Computed values

Task: estimate the DFT (LDA) result for tetragonal niobium arsenide (I4_1md).
Answer: volume 17 A^3/atom
Measurements on it find a volume of 17.39 Å³/atom (diffraction).